CoGeO$_3$ in C2/c / GAM / largest spin moment on one atom: 2.626 μB; vs measured: ordered moment 2.86 μB (single crystal, for Co, 3 K, single-crystal neutron diffraction)
V$_2$TiHfSe$_8$, 2D form / HISS / largest spin moment on one atom: 1.713 μB
LiH$_3$NI in P2$_1$, neutral missing hydrogen atom ($\mathrm{V_{H}}$) (site 1 of 3), supercell of 24 atoms / TASK (remark: doubtful: differences from other cells or methods may come from unequal k-meshes, smearings or other settings) / largest spin moment on one atom: 0.694 μB
VTa$_2$O$_6$ (11-20) in P-31m, slab thickness = 7.7 Å / LDA+U / largest spin moment on one atom: 2.267 μB
BaVS3, (110) film, about 11 Å thick, with O for the outermost S / r²SCAN / largest spin moment on one atom: 1.147 μB
MnCrY$_2$O$_6$ in P2$_1$/c / r2SCAN+rVV10 (remark: not the ground state) / largest spin moment on one atom: 3.417 μB
ZrTiSn in I4/mmm, (100) surface, 7.9 Å film / HSE (remark: doubtful) / largest spin moment on one atom: 1.530 μB
BaCoTe2O8 in C2/m, #12, (100) surface, 8.4 Å thick / HSE / largest spin moment on one atom: 2.014 μB